Computed values

Ba3HfTi2O9 (#25), -1.2% biaxial strain in the (100) plane / GGA-PBE (remark: doubtful) / hole eff. mass (directional harmonic avg.) 1.303 m_e
Y2ScTiO6 (#87) / r²SCAN / magnetic moment per atom 0.09 μB per atom
V2SiGe (Pmmm) / PET-OMAD-S (machine-learned potential) / lowest optical-branch frequency at the BZ center (negative for an imaginary mode) -82.38 1/cm
ZnTe (#216), at 2 GPa / HSE06@PBE / computed E_g (direct) 2.128 eV; vs experimental value: ZnTe (sphalerite, F-43m) at ambient pressure: band gap = 2.25 eV (at Γ)
As2SeS2, sheet, +2% biaxial strain in its plane / GGA-PBE / valence band maximum below the vacuum level 5.80 eV
alpha-Sn (Fd-3m) / GGA-PBEsol / compression modulus 43 GPa; vs experimental value: bulk modulus = 42.6 GPa (α (diamond cubic))
Heusler MnRh2Sn / GGA-PBE / formation enthalpy -0.41 eV per atom
EuSrVO4 (I4mm) / LAK / magnetic moment per atom 1.14 μB per atom
ScGe2SbSe5 (#156) / PBE0 / computed E_gap 1.56 eV
Ba2AlNbO6 (#225) / GGA-PBE / lowest optical-branch frequency at the BZ center (negative for an imaginary mode) 133.2 1/cm / one-third of the trace of the high-frequency dielectric tensor 4.883 / directionally averaged long-wavelength refractive index 2.210 / optical birefringence (extraordinary minus ordinary) 0.000
Ge3Si3N8 (#5), +2.4% biaxial strain in the (010) plane / PBE+D3(BJ) (remark: doubtful) / hole eff. mass (directional harmonic avg.) 1.429 m_e
CuAlO2 (#194), on the lattice of CuGaO2 / GGA-PBEsol / lowest optical-branch frequency at the BZ center (negative for an imaginary mode) 83.74 1/cm / one-third of the trace of the high-frequency dielectric tensor 5.435 / directionally averaged long-wavelength refractive index 2.331 / optical birefringence (extraordinary minus ordinary) -0.276; vs experimental value: unstrained CuAlO2 (R-3m): electronic permittivity = 5.1 (single crystal, in the basal plane, fit to refractive-index dispersion from interference fringes)
wurtzite AgI / LDA / volume per atom 32.2 Å³ per atom; vs experimental value: volume = 34.03 Å³/atom (diffraction)
Ag2PbAsI (#156) / GGA-PBEsol / elastic constant C13 29.10 GPa / elastic constant C33 52.50 GPa / elastic constant C44 12.70 GPa / VRH Poisson's ratio 0.348 / polycrystalline longitudinal sound velocity 2.742 km s⁻¹ / transverse acoustic velocity v_T in polycrystalline form 1.323 km s⁻¹
GeSb2Te4, sheet / WC (remark: doubtful) / valence band maximum below the vacuum level 4.65 eV
KLiPdBr4 (Pmmm) / PET-OMAD-S (machine-learned potential) (remark: without LO-TO splitting) / highest phonon wavenumber at q = 0 (without LO–TO splitting) 264 1/cm